DFT results

## orthorhombic Ga2InP2As (#44), (100) slab, 4.0 Å film
PBE results
mean NN distance: 2.378 Å
distance between the top and bottom atomic planes of the slab: 2.692 Å
shortest interatomic contact: 2.313 Å

## monoclinic Zr2GeSi3O12 (#3)
PBEsol results
calculated energy gap: 4.27 eV

## rhombohedral AlScO3 (#148), (11-20) slab, 5.0 Å film
SevenNet-l3i5 (machine-learned potential) results
γ_surf: 1.30 J/m2

## tetragonal RuTiO4 (#113)
r2SCAN+SOC results
density of states within about 0.4 eV of the Fermi energy: 0.479 states/eV per atom

## ZnGeBr6 (R3), sheet, 2 layers
PET-MAD-S 1.6+D3(BJ) (machine-learned potential) results
cleaving energy: 0.22 J/m2

## trigonal TiSiC2 (#156), Zr_Ti (site 1 of 2), 1 in 8
PBE0 results
calculated widest band gap in the vicinity of the Fermi level: 2.403 eV
calculated energy of the lowest unoccupied state relative to the highest occupied state: 2.403 eV

## monoclinic Ga2AlIn3S3Se3 (#8), two-dimensional structure, 2 layers
PBEsol+D3 results
remark: doubtful
electron affinity: 3.82 eV

## PtAu, film with its surfaces parallel to the (110) planes, about 8 Å thick, with Li for the outermost Au
PBEsol results
E_vac − EF: 4.30 eV

## MnP-type IrSi, (100) slab, 11.1 Å film
PBE results
E_vac − EF: 4.95 eV
experimental value: IrSi (Pnma): work function 5.08 eV (photoemission in UHV)

## Cr2SbBr2I (Pmm2), sheet, 1 layer
rev-vdW-DF2 results
remark: doubtful
cleaving energy: 0.30 J/m2

## rhombohedral AuMg5 (#155), Ag_Au, 1 in 4
rVV10 results
remark: doubtful: it includes the strain energy of another functional's geometry
substitution energy E_sub: 0.82 eV

## AlIn3Ga4O12 (P-3m1)
MACE-MPA-0 (machine-learned potential) results
formation enthalpy: -1.99 eV atom⁻¹